Ru5Ge (P2/m), +2% uniaxial strain along [010]
functional: r2SCAN meta-GGA
remark: without LO-TO splitting
maximum zone-center phonon frequency (no LO-TO splitting): 245 cm-1

V3B4 (Immm, orthorhombic), +2% uniaxial strain along [100]
functional: PET-OMat-S (machine-learned potential)
remark: without LO-TO splitting
maximum zone-center phonon frequency (no LO-TO splitting): 880 cm-1

CuCdPt2 (P4/mmm, tetragonal)
functional: MACE-MPA-0 (machine-learned potential)
remark: without LO-TO splitting
maximum zone-center phonon frequency (no LO-TO splitting): 197 cm-1

Cd4S3Se (I4/mmm)
functional: DFT (PBEsol)
remark: without LO-TO splitting
maximum zone-center phonon frequency (no LO-TO splitting): 246 cm-1

Al5PtCo4 (P4/mmm, tetragonal), +3.38% shear strain between [110] and [001]
functional: DFT (PBEsol)
remark: without LO-TO splitting
maximum zone-center phonon frequency (no LO-TO splitting): 414 cm-1

MnFeTe2 (P-4m2)
functional: BEEF-vdW
remark: without LO-TO splitting
maximum zone-center phonon frequency (no LO-TO splitting): 272 cm-1

Sr4GeS5 (I4), at 2 GPa
functional: HSE12s
remark: without LO-TO splitting
maximum zone-center phonon frequency (no LO-TO splitting): 280 cm-1

montroydite (HgO) (Pnma), +2.25% shear strain between [100] and [001]
functional: HSE06+D3
remark: without LO-TO splitting
maximum zone-center phonon frequency (no LO-TO splitting): 620 cm-1

rhombohedral tetraaluminium tricarbide (R-3m, rhombohedral), +5.4% shear strain between [0001] and [11-20]
functional: DFT (PBEsol)
remark: without LO-TO splitting
maximum zone-center phonon frequency (no LO-TO splitting): 855 cm-1
measured: Al4C3 (R-3m): highest zone-centre phonon 864 cm⁻¹ (the highest of six Raman-active modes, at room temperature, by Raman spectroscopy, on a powder)

zinc-blende Si0.5Ge0.5 (F-43m, cubic), +2.4% biaxial strain in the (111) plane
functional: r2SCAN meta-GGA
remark: without LO-TO splitting
maximum zone-center phonon frequency (no LO-TO splitting): 408 cm-1
measured: Si0.5Ge0.5 (diamond-type random alloy, Fd-3m): highest zone-centre phonon 490 cm⁻¹ (film, 300 K, Raman scattering)

HfZrO4 (Pc), -0.5% biaxial strain in the (001) plane
functional: DFT (PBEsol)
remark: without LO-TO splitting
maximum zone-center phonon frequency (no LO-TO splitting): 725 cm-1

wolframite-type scandium orthotantalate, +1.5% biaxial strain in the (010) plane
functional: r2SCAN meta-GGA
remark: without LO-TO splitting
maximum zone-center phonon frequency (no LO-TO splitting): 815 cm-1